{"compound": "monoclinic Pt3IrGeSi3", "space_group": "Pm", "system": "external pressure of 16 GPa", "method": "rev-vdW-DF2", "average DOS within approximately ±0.2 eV of the Fermi level [states/eV per atom]": 0.213}
{"compound": "cubic MnCoNiPb", "space_group": "F-43m", "method": "DFT-PBEsol", "average DOS within approximately ±0.2 eV of the Fermi level [states/eV per atom]": 0.862, "mean magnitude of the group velocity on the Fermi surface [10⁵ m/s]": 3.127, "spin polarization around the Fermi energy [%]": -42.65, "maximum atom-resolved spin moment [μ_B]": 3.478}
{"compound": "hexagonal SiGe", "space_group": "P63/mmc", "method": "DFT-PBEsol", "average DOS within approximately ±0.2 eV of the Fermi level [states/eV per atom]": 0.370, "mean magnitude of the group velocity on the Fermi surface [10⁵ m/s]": 11.30}
{"compound": "bcc Ta", "method": "r²SCAN+rVV10", "average DOS within approximately ±0.2 eV of the Fermi level [states/eV per atom]": 1.246, "mean magnitude of the group velocity on the Fermi surface [10⁵ m/s]": 6.221}
{"compound": "tetragonal Ba2CdTeS6", "space_group": "I4/m", "system": "external pressure of 3 GPa", "method": "DFT (LDA)", "average DOS within approximately ±0.2 eV of the Fermi level [states/eV per atom]": 0.224}
{"compound": "orthorhombic VMnAl2B2", "space_group": "Amm2", "system": "-1% equibiaxial strain in (001)", "method": "DFT-PBEsol", "average DOS within approximately ±0.2 eV of the Fermi level [states/eV per atom]": 0.438, "spin polarization around the Fermi energy [%]": 32.72, "maximum atom-resolved spin moment [μ_B]": 0.690, "strain energy E_s [meV/atom]": 2.113, "mean biaxial stress (tension positive) [GPa]": -3.474}
{"compound": "trigonal GeSi4C4Sn", "space_group": "P3m1", "method": "DFT-PBEsol", "average DOS within approximately ±0.2 eV of the Fermi level [states/eV per atom]": 0.159}
{"compound": "SrPtAs", "space_group": "P63/mmc", "system": "-2.4% uniaxial strain along [1-100]", "method": "DFT-PBE", "average DOS within approximately ±0.2 eV of the Fermi level [states/eV per atom]": 0.617, "strain energy E_s [meV/atom]": 4.546, "longitudinal stress in uniaxial tension (+) or compression (−) [GPa]": -2.460}
{"compound": "hexagonal CoPd", "space_group": "P-6m2", "method": "DFT-PBE", "remark": "doubtful", "average DOS within approximately ±0.2 eV of the Fermi level [states/eV per atom]": 1.082}
{"compound": "cubic Cu2NiSn", "space_group": "F-43m", "method": "DFT-PBEsol", "average DOS within approximately ±0.2 eV of the Fermi level [states/eV per atom]": 0.369, "mean magnitude of the group velocity on the Fermi surface [10⁵ m/s]": 8.733}
{"compound": "trigonal WZrS3Se", "space_group": "P3m1", "system": "external pressure of 6 GPa", "method": "rev-vdW-DF2", "average DOS within approximately ±0.2 eV of the Fermi level [states/eV per atom]": 0.278}
{"compound": "hexagonal Sn2SiC", "space_group": "P-6m2", "method": "r²SCAN+rVV10", "average DOS within approximately ±0.2 eV of the Fermi level [states/eV per atom]": 0.359, "mean magnitude of the group velocity on the Fermi surface [10⁵ m/s]": 3.861}
{"compound": "orthorhombic Sn5SSe4", "space_group": "Immm", "system": "cell parameters taken from Ge5SSe4", "method": "DFT-r2SCAN", "average DOS within approximately ±0.2 eV of the Fermi level [states/eV per atom]": 0.071}
{"compound": "hexagonal AlMoCo6", "space_group": "P-6m2", "system": "+1.6% equibiaxial strain in (11-20)", "method": "DFT-PBE", "average DOS within approximately ±0.2 eV of the Fermi level [states/eV per atom]": 1.143, "spin polarization around the Fermi energy [%]": -63.70, "maximum atom-resolved spin moment [μ_B]": 1.087, "strain energy E_s [meV/atom]": 6.327, "mean biaxial stress (tension positive) [GPa]": 5.670}
{"compound": "cubic double perovskite La2MnCoO6", "space_group": "Fm-3m", "method": "DFT-PBEsol", "average DOS within approximately ±0.2 eV of the Fermi level [states/eV per atom]": 0.497, "spin polarization around the Fermi energy [%]": -68.73, "maximum atom-resolved spin moment [μ_B]": 2.877}
{"compound": "tetragonal Hf2Cd", "space_group": "I4/mmm", "system": "cell parameters taken from Ti2Cd", "method": "DFT-PBE", "average DOS within approximately ±0.2 eV of the Fermi level [states/eV per atom]": 0.622, "mean magnitude of the group velocity on the Fermi surface [10⁵ m/s]": 4.161, "directionally averaged bare plasma frequency [eV]": 4.844, "ω_p (basal plane) [eV]": 5.051, "unscreened plasma frequency along c [eV]": 4.401, "directionally averaged resistivity–mean free path product [10⁻¹⁶ Ω m²]": 11.81}
{"compound": "YNi2B2C", "space_group": "I4/mmm", "method": "AM05", "average DOS within approximately ±0.2 eV of the Fermi level [states/eV per atom]": 0.461}
{"compound": "hexagonal CrAs", "space_group": "P63/mmc", "measured": "CrAs (MnP type, Pnma): ordered moment = 1.67 μB (for Cr, double helix)", "method": "DFT-PBE", "average DOS within approximately ±0.2 eV of the Fermi level [states/eV per atom]": 0.596, "mean magnitude of the group velocity on the Fermi surface [10⁵ m/s]": 4.207, "spin polarization around the Fermi energy [%]": 26.06, "maximum atom-resolved spin moment [μ_B]": 2.539}
{"compound": "orthorhombic CoPtPdNi", "space_group": "Cmmm", "system": "+1% [001] uniaxial strain", "method": "WC", "average DOS within approximately ±0.2 eV of the Fermi level [states/eV per atom]": 1.241, "spin polarization around the Fermi energy [%]": -63.41, "maximum atom-resolved spin moment [μ_B]": 1.928}
{"compound": "orthorhombic HFeS2", "space_group": "Cmcm", "system": "external pressure of 9 GPa", "method": "DFT-PBEsol", "remark": "doubtful", "average DOS within approximately ±0.2 eV of the Fermi level [states/eV per atom]": 0.687}
{"compound": "cubic Cr3Ge", "space_group": "Pm-3n", "method": "DFT-PBEsol", "average DOS within approximately ±0.2 eV of the Fermi level [states/eV per atom]": 0.786}
{"compound": "tetragonal Sn3CuO4", "space_group": "P4mm", "system": "-0.8% equibiaxial strain in (100)", "method": "PBE+D3(BJ)", "average DOS within approximately ±0.2 eV of the Fermi level [states/eV per atom]": 0.218, "spin polarization around the Fermi energy [%]": -0.97, "maximum atom-resolved spin moment [μ_B]": 0.450, "strain energy E_s [meV/atom]": 0.974, "mean biaxial stress (tension positive) [GPa]": -0.903}
{"compound": "hexagonal ScTaGeO", "space_group": "P-6m2", "method": "TPSS", "average DOS within approximately ±0.2 eV of the Fermi level [states/eV per atom]": 0.746}
{"compound": "rhombohedral HfTa2Nb2Si5", "space_group": "R3m", "method": "rVV10", "average DOS within approximately ±0.2 eV of the Fermi level [states/eV per atom]": 0.512}
{"compound": "half-Heusler MgAuSn", "space_group": "F-43m", "method": "DFT-PBEsol", "average DOS within approximately ±0.2 eV of the Fermi level [states/eV per atom]": 0.334, "mean magnitude of the group velocity on the Fermi surface [10⁵ m/s]": 10.35}
{"compound": "WReO6", "space_group": "P4/mmm", "method": "revPBE", "average DOS within approximately ±0.2 eV of the Fermi level [states/eV per atom]": 0.171, "Voigt–Reuss–Hill shear modulus [GPa]": 125.4, "aggregate Young's modulus Y (VRH) [GPa]": 320.3, "ν_VRH": 0.277, "polycrystalline longitudinal elastic wave velocity v_l [km/s]": 7.627, "polycrystalline transverse sound velocity [km/s]": 4.238}
{"compound": "fluorite-type TiH2", "system": "external pressure of 9 GPa", "method": "DFT-r2SCAN", "average DOS within approximately ±0.2 eV of the Fermi level [states/eV per atom]": 0.519, "mean magnitude of the group velocity on the Fermi surface [10⁵ m/s]": 2.066}
{"compound": "rock-salt ZrN", "space_group": "Fm-3m", "method": "DFT (LDA)", "average DOS within approximately ±0.2 eV of the Fermi level [states/eV per atom]": 0.317}
{"compound": "orthorhombic Ru3Ir", "space_group": "Pmm2", "system": "-1.5% equibiaxial strain in (010)", "method": "LAK", "average DOS within approximately ±0.2 eV of the Fermi level [states/eV per atom]": 0.775, "mean magnitude of the group velocity on the Fermi surface [10⁵ m/s]": 6.138}
{"compound": "tetragonal SnZn3Te4", "space_group": "P4/mmm", "system": "external pressure of 4 GPa", "method": "DFT (LDA)", "average DOS within approximately ±0.2 eV of the Fermi level [states/eV per atom]": 0.284}
{"compound": "cubic Mn3SnC", "space_group": "Pm-3m", "measured": "ordered moment = 2.5 μB (cubic antiperovskite, for Mn, 6 K, neutron powder diffraction)", "method": "DFT-r2SCAN", "average DOS within approximately ±0.2 eV of the Fermi level [states/eV per atom]": 0.770, "spin polarization around the Fermi energy [%]": -50.91, "maximum atom-resolved spin moment [μ_B]": 2.830}
{"compound": "monoclinic Sr2RuNbO6", "space_group": "C2/m", "system": "-1.6% equibiaxial strain in (001)", "method": "RPBE", "average DOS within approximately ±0.2 eV of the Fermi level [states/eV per atom]": 0.326, "spin polarization around the Fermi energy [%]": -81.97, "maximum atom-resolved spin moment [μ_B]": 0.717}